DFT results

InGaN$_2$ (P3m1, #156), -1.5% biaxial strain parallel to (0001)
functional: GW (G₀W₀@PBE)
calculated band gap E$_g$: 1.09 eV
experiment: In0.5Ga0.5N (alloy, wurtzite, P63mc): band gap 1.75 eV (film, 295 K, optical absorption)

ZrSiO$_4$ (Cmmm, #65)
functional: DFT (PBE)
crystallographic density D$_x$: 4.810 g/cm3
mean nearest-neighbour distance: 1.867 Å
a-axis lattice constant: 6.414 Å
unit-cell parameter b: 6.613 Å
c lattice constant: 2.984 Å
mean bond length between the Si site and its 6 nearest neighbours: 1.859 Å
experiment: ZrSiO4 (phase not stated): density 4.5 g/cm³ (288 to 298 K)

CoAgAl$_2$ (P4/mmm, #123), ferromagnetic
functional: r2SCAN meta-GGA
formation enthalpy: -0.30 eV per atom

VSe (P6$_3$/mmc, #194)
functional: DFT (PBEsol)
average DOS within approximately ±0.2 eV of the Fermi level: 0.981 states/eV per atom
mean Fermi velocity ⟨v$_F$⟩: 2.493 10⁵ m/s
DOS spin polarization near E$_F$: 44.92 %
maximum spin magnetic moment on a single atom: 1.762 Bohr magnetons
E − E$_{rocksalt}$: -204.6 meV per atom

SrLuAl$_4$Ge$_4$ (P2/m, #10), ε$_{biax}$ = +2.4% in the (001) plane, all other strains zero
functional: WC
calculated band gap E$_g$: 0.00 eV

Pb$_3$SnO (Pm$\bar{3}$m, #221)
functional: WC
formation enthalpy: -0.38 eV per atom

CdS (P6$_3$mc, #186)
functional: PET-OMat-S (machine-learned potential)
mean atomic volume: 26.1 Å3/atom
experiment: CdS (F-43m): volume 24.81 Å³/atom (diffraction)

InAs (P4/mmm, #123)
functional: GFN1-xTB (tight binding)
mean atomic volume: 22.3 Å3/atom
experiment: InAs (F-43m): volume 27.79 Å³/atom (diffraction)